Relaxed structures from a DFT study of Br on O's site in YOF (R-3m)

They can include metastable forms and reference structures, such as a clean host or a free molecule. Learned potentials proposed many of the starting structures, and made any amorphous part.

A periodic cell (BrF44O43Y44, charge -2, atomic moments summing to 0.6 μB), relaxed in r2SCAN:
132
Lattice="-1.8981 -1.0959 12.5995 -11.3886 2.1917 -6.2998 3.7962 -10.9587 -6.2998" pbc="T T T"
Br -7.521 -8.863 -10.759
O -5.759 -7.715 -8.599
O -7.588 -4.429 -8.615
Y -3.789 -8.765 -8.068
Y -5.636 -5.499 -8.079
Y -7.597 -8.775 -7.885
F -1.923 -9.889 -6.975
F -7.595 -6.588 -6.961
F -9.442 -3.336 -7.02
F -3.817 -6.608 -6.944
F -9.258 0.931 -5.745
F -7.596 -8.788 -5.587
F -3.81 -8.776 -5.603
F -0.13 -8.727 -5.628
F -9.48 -5.536 -5.622
F -5.695 -5.501 -5.626
F -1.931 -5.478 -5.609
F -7.541 -2.26 -5.644
Y -1.987 -9.857 -4.553
Y 1.603 -9.7 -4.614
Y -3.818 -6.578 -4.561
Y -0.06 -6.519 -4.575
Y -5.713 -3.32 -4.57
Y -7.537 -0.041 -4.587
Y -7.602 -6.588 -4.548
Y -9.531 -3.358 -4.483
O -5.702 -7.696 -4.018
O -1.931 -7.663 -3.992
O 1.799 -7.614 -4
O -7.574 -4.444 -4.002
O -3.803 -4.397 -4.011
O -9.321 -1.178 -4.048
O -5.663 -1.133 -4.003
O -5.715 -9.883 -2.27
O -1.919 -9.865 -2.276
O 1.921 -9.878 -2.349
O -7.596 -6.62 -2.28
O -3.819 -6.593 -2.295
O -0.029 -6.576 -2.276
O -5.711 -3.304 -2.312
O -1.918 -3.299 -2.288
O -7.603 0 -2.299
O -3.804 -0.019 -2.274
O -11.384 0.098 -2.265
O -9.386 -3.372 -2.232
Y -5.694 -7.692 -1.758
Y -0.021 -4.401 -1.752
Y -9.554 -1.178 -1.789
Y -9.5 -7.667 -1.682
Y -1.915 -7.678 -1.712
Y 1.902 -7.667 -1.727
Y -7.563 -4.421 -1.711
Y -3.819 -4.396 -1.722
Y -5.733 -1.106 -1.736
Y -1.927 -1.124 -1.682
F -3.795 -8.803 -0.699
F 0.028 -8.803 -0.705
F -5.707 -5.486 -0.697
F -1.949 -5.499 -0.694
F -9.484 -5.446 -0.692
F -7.582 -2.181 -0.678
F -3.891 -2.247 -0.732
F -7.554 -8.732 -0.59
F -0.056 -2.285 -0.596
F -9.489 1.102 -0.643
F -5.531 -7.594 0.591
F -9.615 -7.504 0.649
F 0.029 -4.616 0.56
F -2.177 -1.07 0.602
F -0.006 -10.998 0.691
F -1.878 -7.727 0.661
F -3.842 -4.394 0.656
F -7.592 -4.346 0.68
F -9.496 -1.104 0.705
F -5.727 -1.085 0.697
Y -9.52 -5.456 1.707
Y -7.596 -2.213 1.732
Y -3.838 -2.186 1.724
Y -9.505 1.062 1.745
Y 0.019 -8.846 1.751
Y -3.746 -8.743 1.774
Y -7.172 -8.534 1.772
Y -5.619 -5.472 1.775
Y -1.809 -5.518 1.817
Y 0.026 -2.753 1.811
Y -11.392 -2.186 1.757
O -7.606 -6.45 2.238
O -2.04 -3.321 2.227
O -5.578 -9.937 2.258
O -1.884 -9.897 2.302
O 1.916 -9.913 2.313
O 0.013 -6.758 2.282
O -3.715 -6.566 2.29
O -9.502 -3.279 2.308
O -5.699 -3.286 2.294
O -11.399 -0.007 2.315
O -7.624 -0.011 2.311
O -3.895 0.051 2.311
O -3.736 -8.815 4.045
O 0.016 -8.81 4.032
O -5.669 -5.418 4.041
O -11.403 -2.205 4.037
O -7.561 -2.218 3.992
O -3.773 -2.171 3.998
O -1.992 -5.571 4.096
Y 0.002 -6.495 4.523
Y -1.817 -3.377 4.506
Y -1.879 -9.871 4.56
Y -3.85 -6.63 4.553
Y -9.469 -3.326 4.573
Y -5.658 -3.272 4.569
Y -11.391 -0.027 4.626
Y -7.59 -0.027 4.582
Y -3.795 -0.019 4.569
F -9.376 -1.186 5.547
F -0.051 -10.945 5.65
F -7.574 -4.415 5.595
F -3.796 -4.362 5.647
F -5.674 -1.107 5.613
F -1.889 -7.695 5.657
F 0.006 -4.382 5.7
F -1.904 -1.069 5.66
F -0.017 -6.554 7.005
F -5.701 -3.289 6.991
F -1.898 -3.278 7.004
F -7.535 -0.03 6.964
Y -3.819 -4.372 8.022
Y -5.696 -1.117 8.055
Y -1.911 -1.132 8.078
O -1.923 -5.462 8.589
O -3.802 -2.203 8.617
O -1.905 -1.128 10.385

A periodic cell (BrF44O43Y44, atomic moments summing to 0.6 μB), relaxed in r2SCAN:
132
Lattice="-1.8981 -1.0959 12.5995 -11.3886 2.1917 -6.2998 3.7962 -10.9587 -6.2998" pbc="T T T"
Br -7.593 -8.863 -10.727
O -5.715 -7.673 -8.65
O -7.586 -4.414 -8.626
Y -3.797 -8.778 -8.033
Y -5.688 -5.467 -8.045
Y -7.602 -8.765 -7.886
F -1.937 -9.878 -6.989
F -7.586 -6.583 -6.976
F -3.826 -6.593 -6.996
F -9.449 -3.311 -7.01
F -7.606 -8.771 -5.6
F -3.822 -8.763 -5.611
F -0.148 -8.695 -5.637
F -9.487 -5.513 -5.626
F -5.701 -5.48 -5.626
F -1.937 -5.463 -5.616
F -7.56 -2.223 -5.628
Y -1.995 -9.844 -4.557
Y 1.579 -9.643 -4.603
Y -3.825 -6.559 -4.565
Y -0.069 -6.494 -4.57
Y -5.713 -3.292 -4.57
Y -7.56 -0.003 -4.586
Y -5.72 -9.872 -4.543
Y -7.605 -6.575 -4.544
Y -9.5 -3.345 -4.529
O -9.396 -1.136 -4.072
O -5.712 -7.676 -4.018
O -1.937 -7.646 -3.997
O 1.81 -7.58 -4.01
O -7.593 -4.412 -4.011
O -3.804 -4.373 -4.009
O -5.682 -1.099 -4.005
O -5.717 -9.863 -2.268
O -1.919 -9.858 -2.288
O 1.912 -9.851 -2.343
O -7.603 -6.58 -2.286
O -3.824 -6.572 -2.305
O -0.026 -6.559 -2.283
O -9.444 -3.316 -2.273
O -5.728 -3.289 -2.318
O -1.907 -3.278 -2.271
O -7.628 0.017 -2.315
O -3.808 0 -2.273
O -11.414 0.063 -2.285
Y -5.694 -7.664 -1.763
Y -0.013 -4.385 -1.757
Y -9.537 -1.127 -1.779
Y -9.495 -7.66 -1.693
Y -1.921 -7.66 -1.73
Y 1.887 -7.648 -1.729
Y -7.587 -4.388 -1.725
Y -3.821 -4.379 -1.731
Y -5.728 -1.099 -1.74
Y -1.931 -1.108 -1.686
F -3.792 -8.773 -0.692
F 0.012 -8.778 -0.7
F -5.715 -5.468 -0.694
F -1.964 -5.497 -0.695
F -9.496 -5.425 -0.698
F -7.607 -2.17 -0.689
F -3.916 -2.225 -0.731
F -9.509 1.12 -0.67
F -7.578 -8.688 -0.644
F 0.043 -2.273 -0.586
F -5.564 -7.601 0.642
F -0.017 -4.615 0.578
F -2.084 -1.255 0.603
F -0.004 -10.977 0.684
F -1.881 -7.698 0.681
F -9.534 -7.502 0.671
F -7.596 -4.355 0.69
F -3.828 -4.388 0.667
F -9.51 -1.079 0.682
F -5.742 -1.074 0.699
Y -3.711 -8.764 1.74
Y -7.263 -8.591 1.674
Y -9.497 -5.445 1.714
Y -5.641 -5.41 1.74
Y -11.395 -2.175 1.738
Y -7.609 -2.184 1.731
Y -3.841 -2.179 1.724
Y 0.024 -8.816 1.751
Y -1.883 -5.555 1.791
Y -0.054 -2.73 1.768
O -1.879 -9.881 2.301
O 1.905 -9.893 2.315
O -5.59 -9.816 2.308
O 0.008 -6.695 2.306
O -3.794 -6.592 2.312
O -7.526 -6.513 2.271
O -2.058 -3.378 2.292
O -9.5 -3.27 2.293
O -5.708 -3.269 2.295
O -11.407 0.007 2.311
O -7.636 0.005 2.308
O -3.881 0.051 2.283
O -3.775 -8.77 4.032
O 0.001 -8.8 4.046
O -5.682 -5.463 4.017
O -11.397 -2.195 4.011
O -7.573 -2.2 3.994
O -3.793 -2.16 4.007
O -1.946 -5.541 4.064
Y -1.905 -9.861 4.56
Y -3.811 -6.588 4.587
Y 0.004 -6.544 4.554
Y -9.482 -3.295 4.562
Y -5.685 -3.273 4.569
Y -1.887 -3.332 4.555
Y -11.393 -0.017 4.61
Y -7.602 -0.008 4.578
Y -3.809 0.001 4.571
F -1.891 -7.666 5.646
F -7.588 -4.396 5.59
F -3.799 -4.361 5.629
F -0.006 -4.373 5.644
F -9.416 -1.167 5.561
F -5.695 -1.091 5.618
F -1.901 -1.063 5.638
F -0.059 -10.957 5.695
F -11.089 0.053 6.885
F -0.009 -6.543 6.998
F -5.706 -3.279 6.984
F -1.908 -3.266 6.989
F -7.573 0.003 6.982
Y -3.824 -4.357 8.038
Y -5.695 -1.108 8.049
Y -1.919 -1.115 8.078
O -1.927 -5.444 8.581
O -3.808 -2.191 8.612
O -1.917 -1.113 10.379

A periodic cell (BrF44O43Y44, charge -1), relaxed in r2SCAN:
132
Lattice="-1.8981 -1.0959 12.5995 -11.3886 2.1917 -6.2998 3.7962 -10.9587 -6.2998" pbc="T T T"
Br -7.719 -8.695 -10.778
O -5.708 -7.677 -8.665
O -7.575 -4.39 -8.615
Y -3.788 -8.761 -8.042
Y -5.7 -5.452 -8.038
Y -7.592 -8.758 -7.907
F -1.957 -9.89 -7.033
F -7.552 -6.584 -6.968
F -3.826 -6.58 -7.012
F -9.459 -3.28 -6.998
F -0.225 -8.651 -5.745
F -9.317 1.079 -5.654
F -7.598 -8.767 -5.611
F -3.841 -8.763 -5.643
F -9.485 -5.501 -5.631
F -5.708 -5.445 -5.626
F -1.936 -5.44 -5.633
F -7.573 -2.202 -5.612
Y -5.7 -9.868 -4.557
Y -7.604 -6.575 -4.564
Y -3.853 -6.531 -4.575
Y -9.465 -3.358 -4.59
Y -5.7 -3.271 -4.572
Y -7.586 0 -4.592
Y -1.934 -9.792 -4.505
Y 1.388 -9.54 -4.486
Y -0.081 -6.573 -4.508
O 1.939 -7.478 -4.09
O -9.486 -1.168 -4.062
O -5.724 -7.67 -4.025
O -2.05 -7.582 -4.042
O -7.594 -4.403 -4.019
O -3.806 -4.345 -4.008
O -5.688 -1.08 -4.017
O -11.394 0.035 -2.376
O -5.711 -9.854 -2.294
O 1.988 -9.896 -2.269
O -7.6 -6.569 -2.285
O -3.832 -6.551 -2.3
O -9.502 -3.266 -2.33
O -5.735 -3.28 -2.325
O -1.917 -3.251 -2.276
O -7.638 0.019 -2.344
O -3.8 0.012 -2.294
O -2.026 -9.904 -2.244
O -0.038 -6.435 -2.239
Y -0.031 -10.842 -1.801
Y -5.673 -7.651 -1.766
Y -1.837 -7.704 -1.805
Y 1.789 -7.678 -1.808
Y -0.009 -4.338 -1.765
Y -9.505 -1.094 -1.769
Y -9.486 -7.656 -1.696
Y -7.606 -4.369 -1.742
Y -3.813 -4.382 -1.74
Y -5.72 -1.087 -1.742
Y -1.931 -1.081 -1.703
F -7.522 -8.758 -0.671
F -3.815 -8.759 -0.677
F -1.959 -5.469 -0.677
F -9.503 -5.356 -0.739
F -5.715 -5.44 -0.695
F -7.636 -2.168 -0.724
F -3.923 -2.213 -0.746
F 0.083 -2.229 -0.652
F -9.508 1.1 -0.691
F -0.009 -8.755 -0.619
F -5.585 -7.574 0.645
F -9.283 -7.405 0.572
F -0.015 -4.53 0.642
F -1.991 -1.455 0.555
F 0.013 -10.959 0.676
F -1.891 -7.683 0.683
F -3.81 -4.386 0.685
F -7.57 -4.337 0.672
F -9.514 -1.076 0.661
F -5.765 -1.106 0.654
Y -3.721 -8.762 1.715
Y 0.025 -8.784 1.743
Y -7.288 -8.57 1.666
Y -1.924 -5.565 1.734
Y -9.456 -5.413 1.711
Y -0.041 -2.549 1.665
Y -11.399 -2.179 1.725
Y -7.593 -2.155 1.728
Y -3.816 -2.219 1.718
Y -5.648 -5.4 1.753
O -3.905 -0.1 2.207
O -1.877 -9.868 2.278
O 1.906 -9.872 2.299
O -5.603 -9.817 2.275
O -3.799 -6.585 2.311
O 0.001 -6.609 2.301
O -7.491 -6.498 2.307
O -1.915 -3.412 2.314
O -5.705 -3.264 2.301
O -9.486 -3.243 2.281
O -11.408 0.021 2.296
O -7.639 0.006 2.292
O -3.779 -8.756 4.013
O 0.005 -8.785 4.029
O -1.906 -5.492 4.024
O -5.662 -5.444 4.034
O -11.376 -2.18 3.987
O -7.582 -2.201 3.996
O -3.776 -2.171 3.996
Y -1.907 -9.857 4.544
Y -9.489 -3.302 4.545
Y -3.788 -6.567 4.593
Y -0.009 -6.565 4.578
Y -1.92 -3.274 4.569
Y -5.678 -3.249 4.572
Y -11.381 0.002 4.578
Y -7.631 -0.018 4.572
F -1.883 -7.632 5.614
F -7.587 -4.371 5.606
F -3.782 -4.346 5.627
F -0.007 -4.319 5.569
F -9.462 -1.145 5.586
F -5.692 -1.099 5.625
F -1.866 -1.105 5.635
F -0.073 -10.933 5.735
F 0.001 -6.472 6.95
F -5.698 -3.276 6.986
F -1.9 -3.27 6.987
F -7.588 -0.002 6.982
Y -3.805 -4.361 8.038
Y -5.686 -1.099 8.018
Y -1.917 -1.097 8.052
O -1.925 -5.432 8.581
O -3.8 -2.176 8.596
O -1.918 -1.085 10.36

A periodic cell (BrF22O21Y22, charge -3), relaxed in r2SCAN with forces of up to 0.31 eV/Å left:
66
Lattice="7.5924 -6.5752 0 -7.5924 -2.1917 6.2998 -1.8981 -7.6711 -6.2998" pbc="T T T"
F 0.046 -9.046 -5.689
Y 3.317 -12.855 -4.493
Y 1.795 -9.947 -4.5
Br -1.901 -7.497 -4.549
O 3.813 -10.784 -4.068
O 1.964 -7.781 -4.083
O -0.177 -11.021 -3.995
O -1.96 -9.744 -2.427
O 5.673 -9.893 -2.3
O -5.67 -9.827 -2.316
O 1.807 -9.721 -2.263
O -3.694 -6.615 -2.3
O -0.121 -6.635 -2.305
O -0.129 -13.259 -2.184
Y 1.904 -14.125 -1.826
Y 0.072 -11.015 -1.78
Y 3.668 -10.965 -1.805
Y 1.891 -7.546 -1.783
Y 0.085 -4.43 -1.813
Y -3.797 -10.936 -1.713
Y 5.717 -7.75 -1.688
Y -1.912 -7.693 -1.593
F -1.883 -11.805 -0.784
F -5.579 -12 -0.695
F -3.793 -8.763 -0.684
F 3.706 -8.823 -0.731
F -0.016 -2.288 -0.691
F 1.873 -12.008 -0.631
F -0.071 -8.773 -0.643
F -1.916 -5.492 -0.644
F 1.851 -5.518 -0.604
F -7.463 -8.789 -0.537
F -1.862 -13.874 0.512
F 5.595 -7.969 0.606
F -5.51 -7.54 0.561
F 3.591 -4.288 0.555
F -3.724 -10.863 0.661
F 0.032 -10.907 0.68
F -1.909 -7.696 0.697
F 1.855 -7.729 0.659
F -0.016 -4.495 0.656
F -3.823 -4.403 0.669
Y -1.906 -11.946 1.713
Y 3.762 -8.851 1.706
Y -1.862 -5.536 1.75
Y -0.089 -2.474 1.656
Y 0.031 -8.796 1.761
Y -3.819 -8.73 1.823
Y -7.122 -8.464 1.803
Y -5.636 -5.51 1.835
Y 1.909 -5.506 1.841
O 3.725 -6.726 2.189
O 1.89 -9.862 2.34
O -1.859 -9.805 2.335
O -0.009 -6.635 2.314
O -3.672 -6.523 2.271
O -7.631 -6.389 2.256
O -1.946 -3.407 2.318
O -3.677 -8.828 4.085
O 0.017 -8.783 4.104
O -1.89 -5.517 4.053
O -5.653 -5.343 4.105
Y -3.893 -6.637 4.499
Y -0.075 -6.618 4.633
Y -5.632 -3.226 4.639
F -1.981 -7.68 5.768

A periodic cell (BrF44O43Y44, charge -3), relaxed in r2SCAN:
132
Lattice="-1.8981 -1.0959 12.5995 -11.3886 2.1917 -6.2998 3.7962 -10.9587 -6.2998" pbc="T T T"
Br -7.607 -8.63 -10.781
O -5.8 -7.705 -8.564
O -7.596 -4.375 -8.582
Y -3.782 -8.642 -8.095
Y -5.613 -5.472 -8.073
Y -7.6 -8.759 -7.882
F -1.939 -9.888 -6.999
F -9.473 -3.274 -6.977
F -7.602 -6.571 -6.929
F -3.811 -6.557 -6.9
F -0.195 -8.647 -5.725
F -9.421 0.833 -5.699
F -7.602 -8.762 -5.579
F -3.846 -8.756 -5.628
F -9.496 -5.48 -5.601
F -5.721 -5.439 -5.607
F -1.929 -5.421 -5.608
F -7.593 -2.217 -5.596
Y -5.687 -9.863 -4.551
Y -7.608 -6.564 -4.555
Y -9.464 -3.351 -4.553
Y -5.7 -3.269 -4.56
Y -7.589 -0.03 -4.577
Y -1.926 -9.781 -4.505
Y 1.429 -9.556 -4.481
Y -0.091 -6.575 -4.495
Y -3.858 -6.522 -4.548
O 1.912 -7.469 -4.062
O -5.727 -7.661 -4.009
O -2.056 -7.575 -4.024
O -7.592 -4.399 -3.989
O -3.817 -4.34 -3.994
O -9.494 -1.186 -4.005
O -5.681 -1.088 -4.009
O -11.394 0.05 -2.367
O 1.989 -9.898 -2.274
O -5.717 -9.847 -2.279
O -7.602 -6.571 -2.262
O -3.833 -6.543 -2.268
O -9.499 -3.259 -2.297
O -5.734 -3.26 -2.306
O -1.938 -3.256 -2.28
O -7.633 0.024 -2.319
O -3.803 0.004 -2.289
O -2.02 -9.897 -2.235
O -0.043 -6.435 -2.218
Y -0.024 -10.827 -1.804
Y -1.836 -7.707 -1.775
Y 1.81 -7.668 -1.791
Y -0.018 -4.333 -1.754
Y -5.679 -7.651 -1.744
Y -9.481 -7.647 -1.668
Y -7.602 -4.355 -1.707
Y -3.828 -4.372 -1.713
Y -9.493 -1.069 -1.743
Y -5.735 -1.058 -1.729
Y -1.932 -1.085 -1.693
F -3.811 -8.765 -0.672
F -5.73 -5.411 -0.696
F -1.943 -5.442 -0.663
F -9.497 -5.324 -0.733
F -3.903 -2.195 -0.731
F -0.017 -2.223 -0.691
F -7.633 -2.145 -0.712
F -9.527 1.078 -0.651
F -7.504 -8.767 -0.585
F 0.008 -8.757 -0.605
F -5.538 -7.517 0.584
F -9.44 -7.359 0.557
F -1.995 -1.355 0.596
F 0.017 -10.948 0.694
F -1.878 -7.675 0.684
F 0.02 -4.486 0.65
F -3.815 -4.366 0.683
F -7.587 -4.278 0.666
F -9.505 -1.079 0.697
F -5.761 -1.108 0.665
Y -1.874 -5.522 1.744
Y -9.493 -5.377 1.723
Y -0.002 -2.493 1.674
Y -3.813 -2.218 1.726
Y 0.006 -8.776 1.761
Y -3.807 -8.695 1.799
Y -7.154 -8.448 1.822
Y -5.633 -5.475 1.842
Y -11.399 -2.161 1.753
Y -7.577 -2.161 1.752
O -5.62 -9.958 2.207
O -3.904 -0.089 2.209
O -1.871 -9.856 2.294
O 1.904 -9.86 2.31
O 0.016 -6.6 2.32
O -3.678 -6.504 2.295
O -7.617 -6.363 2.274
O -1.898 -3.368 2.305
O -5.695 -3.253 2.318
O -9.493 -3.212 2.315
O -11.405 0.03 2.314
O -7.629 0.018 2.307
O 0.024 -8.768 4.05
O -1.889 -5.463 4.046
O -11.385 -2.168 4.02
O -7.58 -2.183 4.015
O -3.755 -2.148 3.998
O -3.68 -8.798 4.074
O -5.653 -5.328 4.11
Y -3.865 -6.606 4.546
Y -1.873 -9.868 4.557
Y -0.022 -6.547 4.6
Y -9.482 -3.31 4.568
Y -1.914 -3.275 4.572
Y -5.666 -3.204 4.586
Y -11.384 0.013 4.608
Y -7.628 -0.002 4.596
F -1.868 -7.613 5.647
F -7.594 -4.342 5.641
F 0.002 -4.289 5.6
F -9.433 -1.139 5.592
F -5.664 -1.077 5.637
F -0.072 -10.953 5.729
F -3.761 -4.311 5.655
F -1.88 -1.101 5.668
F 0 -6.442 6.967
F -5.692 -3.26 7.009
F -1.889 -3.259 7.015
F -7.553 -0.019 6.978
Y -3.809 -4.358 8.038
Y -5.694 -1.07 8.032
Y -1.917 -1.084 8.071
O -1.923 -5.424 8.601
O -3.792 -2.167 8.611
O -1.909 -1.07 10.376

A periodic cell (BrF22O21Y22, charge -3), relaxed in r2SCAN with forces of up to 0.18 eV/Å left:
66
Lattice="7.5924 -6.5752 0 -7.5924 -2.1917 6.2998 -1.8981 -7.6711 -6.2998" pbc="T T T"
F 0.003 -9.418 -5.803
Br -1.911 -7.862 -4.69
Y 1.877 -9.769 -4.585
Y 3.488 -13.01 -4.528
O 3.666 -10.885 -4.093
O 0.253 -11.149 -3.933
O -1.815 -9.697 -2.363
O 1.872 -9.836 -2.321
O 5.619 -9.744 -2.287
O -3.9 -6.66 -2.271
O 0.104 -6.63 -2.24
O 0.042 -13.334 -2.076
Y -3.666 -10.974 -1.864
Y 3.828 -10.997 -1.813
Y -0.131 -4.404 -1.786
Y -0.054 -11.042 -1.74
Y -5.679 -7.781 -1.664
Y 1.929 -7.707 -1.715
Y 5.736 -7.641 -1.693
Y -1.88 -7.528 -1.743
F -5.516 -11.991 -0.691
F 1.928 -11.998 -0.694
F 3.693 -8.906 -0.7
F -3.789 -8.828 -0.671
F 1.926 -5.529 -0.723
F -1.975 -11.924 -0.636
F 0.003 -8.761 -0.628
F -1.946 -5.441 -0.643
F -0.288 -2.392 -0.53
F -7.246 -9.091 -0.4
F -1.498 -14.017 0.46
F 5.181 -7.418 0.498
F -1.948 -7.648 0.614
F 0.045 -4.687 0.568
F 3.712 -4.391 0.617
F 0.012 -10.979 0.65
F 1.898 -7.677 0.686
F -5.603 -7.538 0.706
F -3.775 -4.417 0.696
F -3.753 -10.909 0.782
Y 0.011 -8.871 1.737
Y -3.727 -8.782 1.747
Y 3.778 -8.741 1.691
Y -5.577 -5.398 1.742
Y -1.901 -12.153 1.789
Y -7.436 -8.427 1.817
Y -1.846 -5.491 1.803
Y 0.155 -2.814 1.789
Y 1.764 -5.592 1.896
O -1.968 -3.245 2.141
O -5.683 -9.779 2.263
O -1.855 -9.838 2.311
O 1.917 -9.848 2.292
O -0.078 -6.802 2.288
O -3.787 -6.603 2.328
O -7.426 -6.337 2.326
O 3.677 -6.575 2.392
O -3.744 -2.239 3.94
O -3.749 -8.788 4.031
O -2.037 -5.502 4.018
O 0.075 -8.807 4.131
O -5.676 -5.438 4.073
Y -0.089 -6.436 4.513
Y -3.854 -6.587 4.598
Y -5.61 -3.296 4.6
F -1.827 -7.479 5.696

A periodic cell (BrF22O21Y22, charge +1), relaxed in HSE06:
66
Lattice="7.5924 -6.5752 0 -7.5924 -2.1917 6.2998 -1.8981 -7.6711 -6.2998" pbc="T T T"
F 0.159 -8.849 -5.687
Y 3.453 -12.912 -4.608
Y 1.849 -9.784 -4.554
Br -1.903 -7.663 -4.441
O -0.021 -11.059 -4
O 3.727 -10.865 -4.003
O -1.906 -9.817 -2.375
O -3.796 -6.563 -2.365
O -0.026 -6.566 -2.367
O -0.014 -13.179 -2.263
O 5.697 -9.882 -2.304
O -5.67 -9.834 -2.3
O 1.829 -9.827 -2.33
Y -5.677 -7.657 -1.759
Y 0.006 -4.385 -1.767
Y -3.787 -10.967 -1.72
Y -0.018 -10.954 -1.741
Y 3.774 -10.934 -1.742
Y 1.895 -7.661 -1.724
Y 5.701 -7.693 -1.685
Y -1.9 -7.663 -1.608
F -5.601 -12.053 -0.731
F 1.905 -12.01 -0.723
F -1.898 -11.931 -0.725
F -3.757 -8.756 -0.688
F 3.705 -8.823 -0.744
F -0.032 -8.733 -0.675
F -1.943 -5.509 -0.689
F 1.874 -5.509 -0.708
F -7.523 -8.74 -0.614
F 0.011 -2.288 -0.625
F -1.881 -14.014 0.636
F 5.546 -7.865 0.622
F -5.548 -7.57 0.635
F 3.653 -4.297 0.649
F -3.778 -10.918 0.71
F 0.024 -10.924 0.69
F -1.892 -7.684 0.704
F 1.887 -7.698 0.695
F -0.04 -4.57 0.659
F -3.794 -4.384 0.696
Y -1.892 -12.012 1.739
Y 3.799 -8.785 1.748
Y -7.252 -8.527 1.677
Y -0.035 -2.597 1.689
Y -3.708 -8.776 1.787
Y 0.028 -8.793 1.802
Y -1.931 -5.568 1.794
Y 1.83 -5.57 1.772
Y -5.641 -5.392 1.754
O -1.857 -9.855 2.335
O -5.616 -9.792 2.303
O 1.916 -9.842 2.333
O -3.803 -6.588 2.328
O -0.021 -6.633 2.346
O 3.734 -6.561 2.278
O -7.513 -6.482 2.289
O -1.93 -3.41 2.328
O -3.759 -8.774 4.042
O -5.677 -5.459 4.025
O -1.878 -5.531 4.042
O 0.019 -8.792 4.093
Y -3.804 -6.575 4.566
Y 0.001 -6.591 4.623
Y -5.654 -3.288 4.607
F -1.929 -7.676 5.718

A periodic cell (BrF22O21Y22, net moment 1 μB), relaxed in HSE06 with forces of up to 0.24 eV/Å left:
66
Lattice="7.5924 -6.5752 0 -7.5924 -2.1917 6.2998 -1.8981 -7.6711 -6.2998" pbc="T T T"
F 0.245 -8.719 -5.71
Y 3.46 -12.902 -4.616
Y 1.87 -9.76 -4.571
Br -1.914 -7.744 -4.437
O 0.072 -10.982 -4.055
O 3.739 -10.858 -4.007
O -3.787 -6.552 -2.375
O -0.034 -6.566 -2.375
O 0.032 -13.187 -2.259
O 5.704 -9.875 -2.303
O -5.682 -9.819 -2.298
O -1.921 -9.771 -2.329
O 1.835 -9.816 -2.333
Y -3.764 -10.999 -1.753
Y -0.056 -10.968 -1.794
Y -5.665 -7.658 -1.768
Y 0.006 -4.381 -1.781
Y 3.766 -10.928 -1.736
Y 1.889 -7.662 -1.725
Y 5.714 -7.688 -1.679
Y -1.903 -7.648 -1.594
F 3.694 -8.811 -0.753
F -5.607 -12.051 -0.747
F -1.898 -11.953 -0.684
F 1.901 -12.012 -0.74
F -3.766 -8.74 -0.682
F -0.029 -8.729 -0.674
F -1.959 -5.501 -0.7
F 1.881 -5.507 -0.732
F -7.536 -8.699 -0.638
F 0.059 -2.3 -0.602
F 5.546 -7.916 0.599
F -5.561 -7.57 0.639
F -0.047 -4.605 0.578
F 3.68 -4.299 0.623
F -1.889 -14.048 0.651
F -3.772 -10.906 0.702
F 0.027 -10.938 0.675
F -1.893 -7.676 0.704
F 1.876 -7.677 0.686
F -3.825 -4.386 0.663
Y -1.886 -12.019 1.731
Y 3.768 -8.76 1.737
Y -7.268 -8.551 1.655
Y -5.629 -5.399 1.735
Y -3.7 -8.762 1.779
Y 0.028 -8.816 1.786
Y -1.877 -5.547 1.834
Y 1.779 -5.519 1.802
Y -0.068 -2.716 1.763
O -1.858 -9.865 2.327
O -5.606 -9.764 2.312
O 1.91 -9.85 2.325
O -0.017 -6.708 2.334
O -3.793 -6.583 2.319
O -7.515 -6.494 2.272
O 3.733 -6.536 2.264
O -2.058 -3.39 2.317
O -3.75 -8.778 4.034
O -5.681 -5.462 4.003
O 0.022 -8.803 4.095
O -1.916 -5.574 4.074
Y -3.818 -6.586 4.562
Y 0.01 -6.551 4.588
Y -5.653 -3.283 4.605
F -1.925 -7.708 5.726

A periodic cell (BrF22O21Y22, charge -1), relaxed in HSE06 with forces of up to 0.18 eV/Å left:
66
Lattice="7.5924 -6.5752 0 -7.5924 -2.1917 6.2998 -1.8981 -7.6711 -6.2998" pbc="T T T"
F 0.255 -8.717 -5.715
Y 3.447 -12.943 -4.634
Y 1.886 -9.753 -4.579
Br -1.919 -7.765 -4.45
O 0.12 -10.961 -4.069
O 3.746 -10.881 -4.021
O -3.776 -6.553 -2.379
O -0.044 -6.555 -2.378
O 5.699 -9.865 -2.308
O -5.679 -9.825 -2.302
O 1.842 -9.809 -2.335
O -1.908 -9.72 -2.302
O 0.082 -13.21 -2.211
Y -3.716 -11.026 -1.799
Y -0.095 -11.004 -1.818
Y -5.649 -7.674 -1.761
Y 0.004 -4.364 -1.776
Y 3.753 -10.926 -1.745
Y 1.89 -7.663 -1.729
Y 5.722 -7.664 -1.679
Y -1.905 -7.635 -1.592
F 3.697 -8.818 -0.764
F 1.873 -5.506 -0.752
F -5.6 -12.044 -0.741
F 1.921 -12.008 -0.731
F -3.772 -8.73 -0.663
F -0.015 -8.712 -0.666
F -1.96 -5.474 -0.706
F -1.91 -11.952 -0.632
F -7.528 -8.715 -0.637
F 0.007 -2.29 -0.585
F 5.448 -7.747 0.581
F -5.572 -7.563 0.646
F -0.031 -4.61 0.557
F 3.683 -4.313 0.61
F -1.841 -14.054 0.661
F -3.773 -10.899 0.718
F 0.028 -10.944 0.672
F -1.897 -7.659 0.701
F 1.887 -7.669 0.676
F -3.831 -4.376 0.656
Y -1.892 -12.022 1.735
Y 3.761 -8.731 1.734
Y -7.287 -8.542 1.65
Y -5.62 -5.393 1.731
Y 0.028 -8.825 1.781
Y -3.703 -8.746 1.775
Y -0.035 -2.739 1.799
Y -1.83 -5.51 1.859
Y 1.743 -5.494 1.85
O -1.863 -9.859 2.322
O 1.912 -9.847 2.319
O -5.614 -9.746 2.31
O -0.019 -6.755 2.321
O -3.802 -6.574 2.318
O -7.513 -6.485 2.28
O 3.717 -6.523 2.29
O -2.072 -3.335 2.264
O -3.748 -8.773 4.032
O -5.695 -5.439 4.012
O 0.025 -8.806 4.093
O -1.971 -5.583 4.082
Y -3.836 -6.58 4.565
Y 0.005 -6.471 4.553
Y -5.645 -3.257 4.608
F -1.901 -7.658 5.698
